First-principles data

Task: estimate the r²SCAN result for pyrochlore Y2Pt2O7 (remark: without LO-TO splitting).
Answer: highest zone-center phonon 689 cm⁻¹

Q: What does r²SCAN give for BaAg2ZnF6 (P21/c) (remark: has imaginary modes; without LO-TO splitting)?
A: The highest zone-center phonon is 443 cm⁻¹.

Task: estimate the r²SCAN result for Ga (Cmcm) (remark: without LO-TO splitting).
Answer: highest zone-center phonon 190 cm⁻¹
Experiment gives Ga (Cmce) a highest zone-centre phonon of 246 cm⁻¹ (Raman scattering).

Task: estimate the r2SCAN+rVV10 result for CoS6F2 (P-1) (remark: has imaginary modes; without LO-TO splitting).
Answer: highest zone-center phonon 491 cm⁻¹

Q: What does r²SCAN give for ordered Sr0.5Ca0.5O (P4/mmm) (remark: without LO-TO splitting)?
A: The highest zone-center phonon is 386 cm⁻¹.

Q: What does r²SCAN give for Rb2UO4 (I4/mmm) (remark: without LO-TO splitting)?
A: The highest zone-center phonon is 674 cm⁻¹.

Task: estimate the r²SCAN result for TiFeIrGa (F-43m) (remark: without LO-TO splitting).
Answer: highest zone-center phonon 266 cm⁻¹

Task: estimate the r2SCAN+rVV10 result for Pt2SnO6 (C2/m) (remark: without LO-TO splitting).
Answer: highest zone-center phonon 606 cm⁻¹

Q: What does r2SCAN+U give for Ruddlesden-Popper Sr3Fe2O6 (remark: without LO-TO splitting)?
A: The highest zone-center phonon is 648 cm⁻¹.

Task: estimate the r2SCAN+rVV10 result for K3Ag3As2 (R-3m) (remark: without LO-TO splitting).
Answer: highest zone-center phonon 242 cm⁻¹

Task: estimate the r²SCAN result for YVO2(SeO3)2 (Aem2) (remark: has imaginary modes; without LO-TO splitting).
Answer: highest zone-center phonon 1021 cm⁻¹

Task: estimate the r2SCAN+U result for Pb2CoWO6 (C2/m) (remark: without LO-TO splitting).
Answer: highest zone-center phonon 813 cm⁻¹

Q: What does r2SCAN+rVV10 give for SrAs (P-6m2) (remark: without LO-TO splitting)?
A: The highest zone-center phonon is 178 cm⁻¹.

Task: estimate the r2SCAN+rVV10 result for AuAsTe (Pca2_1) (remark: without LO-TO splitting).
Answer: highest zone-center phonon 223 cm⁻¹

Task: estimate the r²SCAN result for triplite LiCu(SO4)F (remark: without LO-TO splitting).
Answer: highest zone-center phonon 1259 cm⁻¹

Task: estimate the r2SCAN+U result for CrVO4-III (remark: without LO-TO splitting).
Answer: highest zone-center phonon 944 cm⁻¹
As measured, CrVO4 (Cmcm) has a highest zone-centre phonon of 930 cm⁻¹ (powder, Raman spectroscopy).

Task: estimate the r²SCAN result for ordered Ba0.5Ca0.5F (R-3m) (remark: without LO-TO splitting).
Answer: highest zone-center phonon 311 cm⁻¹

Q: What does r²SCAN give for BaPbGeO4 (P2_12_12_1) (remark: without LO-TO splitting)?
A: The highest zone-center phonon is 778 cm⁻¹.

Q: What does r2SCAN+rVV10 give for FeCH3PO3·H2O (P2_1) (remark: without LO-TO splitting)?
A: The highest zone-center phonon is 3647 cm⁻¹.

Task: estimate the PBEsol+U result for Mg2VO3 (P-3m1) (remark: without LO-TO splitting).
Answer: highest zone-center phonon 630 cm⁻¹

Q: What does r2SCAN+U give for SrCo(CO3)2 (P-1) (remark: has imaginary modes; without LO-TO splitting)?
A: The highest zone-center phonon is 1421 cm⁻¹.

Q: What does r²SCAN give for BaGa2O4 (P6322) (remark: has imaginary modes; without LO-TO splitting)?
A: The highest zone-center phonon is 874 cm⁻¹.

Q: What does r²SCAN give for CuMnGeS4 (Imma) (remark: without LO-TO splitting)?
A: The highest zone-center phonon is 381 cm⁻¹.

Q: What does r²SCAN give for WCo7 (P-6m2) (remark: without LO-TO splitting)?
A: The highest zone-center phonon is 287 cm⁻¹.

Q: What does r²SCAN give for Sr2PbO4 (Pbam) (remark: without LO-TO splitting)?
A: The highest zone-center phonon is 533 cm⁻¹.

Task: estimate the r²SCAN result for Ca3SeS2 (Immm) (remark: without LO-TO splitting).
Answer: highest zone-center phonon 246 cm⁻¹

Task: estimate the r²SCAN result for LuBi2O4I (P4/mmm) (remark: without LO-TO splitting).
Answer: highest zone-center phonon 545 cm⁻¹

Task: estimate the r2SCAN+rVV10 result for C16H8Cl2N6NiO4 (P-1) (remark: without LO-TO splitting).
Answer: highest zone-center phonon 3436 cm⁻¹

Task: estimate the r²SCAN result for MgAlBO4 (Pnma) (remark: without LO-TO splitting).
Answer: highest zone-center phonon 1089 cm⁻¹

Task: estimate the r2SCAN+rVV10 result for ordered Rb0.5Li0.5LaSe2 (Cmcm) (remark: without LO-TO splitting).
Answer: highest zone-center phonon 394 cm⁻¹

Q: What does r2SCAN+rVV10 give for Sn2SeS (P21/m) (remark: without LO-TO splitting)?
A: The highest zone-center phonon is 268 cm⁻¹.

Q: What does r²SCAN give for Sr3Al2Ge2 (Immm) (remark: without LO-TO splitting)?
A: The highest zone-center phonon is 388 cm⁻¹.